Calculated properties

With r2SCAN+rVV10, we obtain for C₂H₁₀CeCl₃O₃ in P1̄ a volume of 11.9 Å3/atom. In experiments on C2H10CeCl3O3 (P-1), the volume is 12.31 Å³/atom (150 K, diffraction). With r2SCAN+U, we obtain for NpCaRa₂O₆ in C2/m a volume of 16.7 Å3/atom. Calculations on AlGaAu₂Eu in P4/nmm with r²SCAN yield a volume of 20.6 Å3/atom. With r²SCAN, we obtain for BiLiS₂ in R3̄m a volume of 21.5 Å3/atom. Calculations on SnS₂ in R3̄m with r2SCAN+rVV10 yield a volume of 23.2 Å3/atom. With r2SCAN+rVV10, we obtain for ZrTl₄S₄ in P1̄ a volume of 26.3 Å3/atom. When it is measured, the volume is 26.31 Å³/atom (296 K, diffraction). With r²SCAN, we obtain for GaRu₃Nb₂ in P4/mmm a volume of 15.0 Å3/atom. With r2SCAN+rVV10, we obtain for Ag₂SbSiTe₄ in Fmm2 a volume of 31.6 Å3/atom. Calculations on CuNi₁₄Co in Amm2 with r²SCAN yield a volume of 10.6 Å3/atom. With r²SCAN, we obtain for Heusler GaCu₂Sc in Fm3̄m a volume of 14.4 Å3/atom. Measurements on GaCu2Sc (Fm-3m) find a volume of 14.59 Å³/atom (diffraction). With r²SCAN, we obtain for Sr3GaAlGe2 in Imm2 a volume of 27.9 Å3/atom. Calculations on NpCaRbCl₆ in P3̄1c with r2SCAN+U yield a volume of 35.0 Å3/atom. Calculations on PaBaPN₄ in P2₁/m with r²SCAN yield a volume of 15.5 Å3/atom. With r²SCAN, we obtain for Zr2NiC in Cmcm a volume of 14.9 Å3/atom. With r²SCAN, we obtain for Y₂WO₁₂Se₃ in P1̄ a volume of 13.2 Å3/atom. Calculations on ZnPt₈Mn₂ in C2/m with r²SCAN yield a volume of 14.9 Å3/atom. With r²SCAN, we obtain for UPa₃Rb₄O₁₂ in Im3̄m a volume of 16.7 Å3/atom. Calculations on Ho(CH₃ON)₂(HCO₂)₃ in C2 with r²SCAN yield a volume of 9.8 Å3/atom. Measurements on it find a volume of 9.94 Å³/atom (293 K, diffraction). With r2SCAN+rVV10, we obtain for MgCeK₂S₄ in P2/m a volume of 24.7 Å3/atom. Calculations on SnFeNa₂O₄ in P2/m with r2SCAN+U yield a volume of 11.6 Å3/atom. Calculations on FeCuKSe₂ in I4̄m2 with r²SCAN yield a volume of 22.3 Å3/atom. With r²SCAN, we obtain for Co₃Fe₅ in Immm a volume of 11.5 Å3/atom. With r²SCAN, we obtain for CdPbGeO₅ in C2/c a volume of 13.5 Å3/atom. With r²SCAN, we obtain for Zn₆AuIr₅ in Immm a volume of 13.8 Å3/atom.